Computed values

Q: What does PBEsol give for SrTiO3 in R3m?
A: The volume is 11.8 A^3/atom.
In experiments on SrTiO3 (Pm-3m), the volume is 11.85 Å³/atom (diffraction).

Task: estimate the PBE+D3(BJ) result for ordered W0.5Mo0.5S2 in C2/m, monoclinic.
Answer: volume 17.3 A^3/atom

Task: estimate the MACE-MPA-0 (machine-learned potential) result for In3PAsSb in Cm, monoclinic.
Answer: volume 30.4 A^3/atom

Task: estimate the PBEsol result for NiIr2Si6 in Immm, orthorhombic.
Answer: volume 14.5 A^3/atom

Q: What does PBEsol give for trigonal Te?
A: The volume is 32.1 A^3/atom.
Experiment gives it a volume of 33.99 Å³/atom (diffraction).

Task: estimate the r²SCAN result for Ti2O3 in R-3c, rhombohedral.
Answer: volume 10.3 A^3/atom
Experiment gives it a volume of 10.44 Å³/atom (diffraction).

Q: What does PBE give for Ag3AuCd4Sb4 in P-43m, cubic?
A: The volume is 24.9 A^3/atom.

Task: estimate the PBEsol result for tetragonal perovskite SrSnO3.
Answer: volume 13.3 A^3/atom
Measurements on SrSnO3 (Pnma) find a volume of 13.13 Å³/atom (diffraction).

Q: What does MACE-MPA-0 (machine-learned potential) give for In2Ga2P3Bi in Cm?
A: The volume is 26.4 A^3/atom.

Task: estimate the MACE-MPA-0 (machine-learned potential) result for ZnHgSTe in R3m, rhombohedral.
Answer: volume 28.3 A^3/atom

Task: estimate the PET-MAD-S 1.6 (machine-learned potential) result for Y2PtPdBi2 in R3m, rhombohedral.
Answer: volume 24.9 A^3/atom

Q: What does PBEsol give for wurtzite GaP in P63mc?
A: The volume is 20.6 A^3/atom.
Measurements on GaP (F-43m) find a volume of 20.24 Å³/atom (diffraction).

Task: estimate the SevenNet-0 (machine-learned potential) result for ScCu2AlO4 in P-3m1, trigonal.
Answer: volume 11.6 A^3/atom

Q: What does PET-MAD-S 1.6+D3(BJ) (machine-learned potential) give for SnSSe in P21/m, monoclinic?
A: The volume is 24.6 A^3/atom.

Task: estimate the PBE result for InGaAsP in P3m1, trigonal.
Answer: volume 25.1 A^3/atom

Q: What does PBE give for Tl2CO in P3m1, trigonal?
A: The volume is 19.2 A^3/atom.

Q: What does WC give for perovskite BaSnO3?
A: The volume is 14.4 A^3/atom.
Measurements on it find a volume of 13.87 Å³/atom (diffraction).

Q: What does PET-OMat-S (machine-learned potential) give for Be2CdZnSe4 in Cm, monoclinic?
A: The volume is 21.6 A^3/atom.

Q: What does PET-OMat-S (machine-learned potential) give for VRh2Sn in I4/mmm, tetragonal?
A: The volume is 15.4 A^3/atom.
When it is measured, the volume is 15.04 Å³/atom (diffraction).

Task: estimate the PBE result for ordered W0.5Mo0.5 in Cmmm, orthorhombic.
Answer: volume 16.0 A^3/atom

Q: What does PBEsol give for Zr2N in P42/mnm, tetragonal?
A: The volume is 15.7 A^3/atom.

Q: What does r²SCAN give for AlBN2 in P3m1, trigonal?
A: The volume is 8.2 A^3/atom.

Q: What does PET-OMAD-S (machine-learned potential) give for 6H-ZnS in P63mc, hexagonal?
A: The volume is 19.2 A^3/atom.
Experimentally, ZnS (16-layer polytype, P63mc) has a volume of 19.78 Å³/atom (diffraction).

Q: What does PBE give for ordered Zr0.5Ti0.5O2 in Pmc21, orthorhombic?
A: The volume is 19.0 A^3/atom.